C22H10Br2F4 (P-1): theory against experiment

### Volume
| source | value | notes |
|---|---|---|
| r2SCAN+rVV10 | 11.1 Å³/atom | calculated |
| measured | 11.58 Å³/atom | 150 K, diffraction |